Calculated properties

At the hybrid DFT (HSE06) level, a neutral Ni-on-Pd antisite (next to 2 Co, 4 Fe, 4 Ni and 2 Pd) in Fe3CoPd2Ni6 (space group Pm) (24-atom cell) shows a density of states within about 0.4 eV of the Fermi level of 0.214 states/eV per atom, a spin polarisation near the Fermi level of -11.69 %, a net spin moment of the cell of 35.05 μB and a largest spin moment on one atom of 3.558 μB.
According to SCAN+rVV10, a substitutional vanadium impurity at the molybdenum site in 2H-molybdenum ditelluride (1-in-8 replacement) has a net spin moment of the cell of 0.935 μB and a largest spin moment on one atom of 0.917 μB.
According to mTASK, a substitutional germanium impurity at the aluminum site (GeAl) in AlSr$_3$O$_4$F (space group I4/mcm) (1-in-4 replacement) has a net spin moment of the cell of 1.006 μB and a largest spin moment on one atom of 0.256 μB.
At the hybrid DFT (HSE06) level, Ca5In2 (space group C2/c) shows a density of states within about 0.4 eV of the Fermi level of 0.467 states/eV per atom.
At the DFT-PBEsol level, Cu$_2$PtPd$_2$ (space group Pm) shows a mean distance from Pt to its 12 nearest neighbours of 2.721 Å and a mean distance from Pd to its 12 nearest neighbours of 2.707 Å.
According to DFT (LDA), a substitutional manganese impurity at the cadmium site (MnCd) in cadmium cyanamide (space group R$\bar{3}$m) (25% Mn-doped) has a net spin moment of the cell of 5 μB and a largest spin moment on one atom of 4.204 μB.
At the SevenNet-0 (machine-learned potential) level, VAgK$_2$Cl$_6$ (space group P$\bar{3}$m1) (remark: without LO-TO splitting) shows a highest zone-center phonon of 273 cm⁻¹.
According to MACE-MPA-0 (machine-learned potential), Zn$_4$CaSr$_3$O$_8$ (space group Pm) has a volume of 14 Å³ per atom.
At the DFT-PBEsol level, CoAgK$_2$H$_6$ (space group P$\bar{3}$m1) shows a volume of 14 Å³ per atom.
According to DFT (r2SCAN), an Al$_3$IrCa$_3$Si$_2$(10$\bar{1}$0) slab (space group P$\bar{6}$2m) (thickness t = 5.9 Å) has a surface energy of 1.2 J/m².
According to DFT (r2SCAN), a neutral calcium vacancy (VCa) (16-fold site) in Al$_2$Pt$_7$Ca$_3$ (space group C2/m) (supercell of 36 atoms) (remark: doubtful: a label or description may not fit the structure that was computed) has a mean outward shift of the defect site's first shell of neighbours of -0.182 Å.
According to WC, a B$_3$P$_2$As(11$\bar{2}$0) slab (space group P3m1) (thickness t = 6.5 Å) has an electron affinity of 4.9 eV.
At the DFT-PBEsol level, Al substituting for Ga (next to 1 Ga, 1 S and 2 Te) in a sheet of Ga3TeSeS (16.7% Al) (remark: doubtful) shows an ionization energy of 5.2 eV.
According to hybrid DFT (HSE06), an Al$_2$GaN$_3$(10$\bar{1}$0) slab (space group P31m) (thickness t = 14.1 Å) has a calculated band gap of 4.0 eV. As measured, Al2GaN3 (alloy, P63mc) has a band gap of 4.87 eV (film, optical transmittance and reflectance).
At the DFT (LDA) level, Ta substituting for Nb in NbMoB2 (space group Amm2) (1 in 7) (remark: doubtful: it includes the strain energy of another functional's geometry) shows a substitution energy of -0.1 eV.
According to hybrid DFT (HSE06), Bi$_3$Hg$_4$Ba$_4$K$_4$Sb (space group P$\bar{4}$3m) has a hole mass (harmonic mean over directions) of 0.295 m_e and an energy of mixing from KBaHgBi and KBaHgSb in the F-43m structure of 0.102 meV/atom.
At the DFT (r2SCAN) level, a MoNbTi(11$\bar{2}$0) slab (space group P3m1) (thickness t = 4.5 Å) shows a surface energy of 2.4 J/m².
According to r2SCAN+D3(BJ), Ga substituting for Ta in wolframite-type ScTaO4 (space group P2/c) (1 in 4) has a substitution energy of 8.8 eV.
At the DFT (r2SCAN) level, the (11-20) surface of CsScCdBr6 (space group P312) (14.0 Å film) shows a calculated band gap of 3.2 eV.
At the r2SCAN+SOC level, a substitutional bismuth impurity at the selenium site (BiSe) in a sheet of WNbS$_3$Se (1-in-6 replacement) (remark: doubtful) shows a work function of 5.9 eV.
According to DFT-PBEsol, S substituting for N (site 1 of 5) in Hf4Cr3C2N5 (space group R3m) (20% S) has a density of states within about 0.4 eV of the Fermi level of 0.466 states/eV per atom, a spin polarisation near the Fermi level of 12.76 %, a net spin moment of the cell of 5.261 μB and a largest spin moment on one atom of 1.774 μB.
At the DFT (r2SCAN) level, an isolated sheet of BiSbSe$_3$ shows a lattice constant a of 4.095 Å, a lattice constant b of 7.097 Å, a mean distance to the nearest neighbour of 2.861 Å, a height between the outermost atoms of 6.931 Å and a mean distance from Se to its 3 nearest neighbours of 2.888 Å.
According to DFT-PBEsol, a GaInTe$_3$(100) slab (space group C2) (thickness t = 19.1 Å) (remark: doubtful: the cell's symmetry or starting geometry may have kept it from a lower structure) has an ionization energy of 5.1 eV.
According to WC, a neutral hafnium vacancy (VHf) (site 2 of 4) in Nb$_3$TaHf$_4$N$_8$ (space group Pm) (32-atom supercell, referenced to the pure elements) (remark: doubtful: it includes the strain energy of another functional's geometry) has a formation energy of 4.0 eV.